Relaxed structures from a DFT study of interstitial F in MoSi2 (P6222)

They can include metastable forms and reference structures, such as a clean host or a free molecule. Learned potentials proposed many of the starting structures, and made any amorphous part.

A periodic cell (FMo24Si48, charge -1), relaxed in r2SCAN with forces of up to 0.36 eV/Å left:
73
Lattice="0 -7.9397 -6.5772 0 -7.9397 6.5772 -9.1679 0 -6.5772" pbc="T T T"
Si -8.06 -8.603 -10.959
Mo -8.045 -9.921 -8.78
Si -5.689 -8.602 -8.767
Si -8.051 -7.294 -8.782
Mo -5.735 -5.957 -8.781
Si -8.005 -4.631 -8.773
Si -6.831 -13.13 -6.55
Mo -4.575 -11.886 -6.575
Si -6.865 -10.592 -6.594
Si -4.584 -9.239 -6.583
Mo -6.864 -7.94 -6.606
Mo -2.294 -7.922 -6.566
Si -4.582 -6.656 -6.583
Si -9.166 -6.647 -6.593
Si -6.873 -5.262 -6.594
Mo -9.163 -3.964 -6.577
Si -6.843 -2.691 -6.532
Si -9.149 -1.345 -6.54
Si -8.036 -8.691 -4.52
Si -5.663 -15.261 -4.354
Mo -8.036 -13.886 -4.395
Si -5.73 -12.564 -4.375
Si -7.999 -11.278 -4.382
Si -3.432 -11.247 -4.399
Mo -5.749 -9.915 -4.397
Mo -1.163 -9.925 -4.381
Si -3.478 -8.591 -4.381
Si -5.716 -7.291 -4.392
Mo -3.429 -5.954 -4.397
Mo -8.025 -5.935 -4.446
Si -5.729 -4.616 -4.378
Si -1.185 -4.609 -4.377
Si -7.993 -3.321 -4.372
Si -3.429 -3.32 -4.371
Si -1.171 -7.332 -4.307
Mo -5.646 -2.052 -4.3
Si -8.043 -7.396 -2.549
Mo -1.227 -13.852 -2.268
Si -3.45 -15.223 -2.209
Si -3.444 -12.547 -2.241
Si -1.192 -11.259 -2.211
Si -5.768 -11.246 -2.192
Mo -8.031 -9.928 -2.214
Mo -3.457 -9.922 -2.204
Si -1.144 -8.606 -2.179
Si -3.492 -7.29 -2.183
Mo -1.152 -5.951 -2.191
Mo -5.717 -5.926 -2.235
Si -8.012 -4.635 -2.195
Si -3.414 -4.617 -2.19
Si -5.763 -3.335 -2.181
Si -1.163 -3.3 -2.194
Mo -3.401 -1.973 -2.166
Si -5.756 -8.564 -2.119
F -8.156 -6.971 -0.834
Si -2.385 -13.152 -0.065
Mo -4.587 -11.914 -0.008
Mo -0.007 -11.886 0.01
Si -2.29 -10.599 -0.008
Si -4.577 -9.285 0.027
Si -0.035 -9.245 -0.042
Mo -2.283 -7.945 -0.009
Si -4.614 -6.679 0.003
Si -2.311 -5.269 -0.014
Si -2.269 -2.661 -0.001
Si -0.312 -14.379 0.215
Mo -6.716 -8.164 0.203
Mo -1.145 -9.918 2.172
Si -3.431 -8.604 2.198
Si -1.145 -7.292 2.185
Mo -3.454 -5.944 2.162
Si -1.184 -4.609 2.166
Si -1.098 -8.567 4.407
